DFT results

formula  space group  case  method  result  lab value
PbTl4Te3  I4/mcm  on the r2SCAN+rVV10 structure  r2SCAN0  calculated least direct gap 1.16 eV  band gap 0.19 eV (tetragonal, single crystal, ellipsometry / UV-vis diffuse reflectance)
O3-VLiO2  -  -  optB88-vdW  lattice constant a 2.858 Å; lattice constant c 14.771 Å  a = 2.83, c = 14.87 Å (298 K)